Calculated properties

Within DFT-LDA, cubic KTO is found to have a static dielectric constant of 128.7. In the lab, it shows a static permittivity of 4000 (cubic perovskite, ceramic, 10 K, LCR meter dielectric spectroscopy).
W6B3C (Amm2) was studied in MACE-MPA-0 (machine-learned potential), where its shear modulus (Hill average) equals 122.5 GPa, its Young's modulus (Hill average) equals 332.8 GPa, its Poisson's ratio (Hill average) equals 0.359, its longitudinal speed of sound in a polycrystal equals 5.748 km/s, its transverse speed of sound in a polycrystal equals 2.699 km/s and its elastic Debye temperature equals 402.7 K.